Computed values

Crystal	Symmetry	System	experiment	Theory	Calculated smallest direct gap [eV]
Rb2LiYCl6	Fm-3m	-	-	DD-RSH-CAM	8.471
CdZnSeTe	R3m	-	-	LDA	0.722
ZnCdSSe	Cm	-0.5% biaxial strain in the (001) plane	Cd0.5Zn0.5S0.5Se0.5 (wurtzite, P63mc): band gap 2.43 eV (film, 300 K, optical transmission)	TASK	2.617
GeTiO4	Cmmm	-	-	GGA-PBEsol	1.249
SrB2SiS6	P1	constrained to the BaB2SiS6 lattice	-	GW (G0W0@HSE06)	4.659
AlBN2	P-4m2	(001) in-plane biaxial strain of +2%	-	LDA	2.885
ordered Sc0.5Al0.5N	R-3m	-	-	HSEsol	2.642
BiSbS2F2	Pmn2_1	-	-	DD-r²SCANH	2.737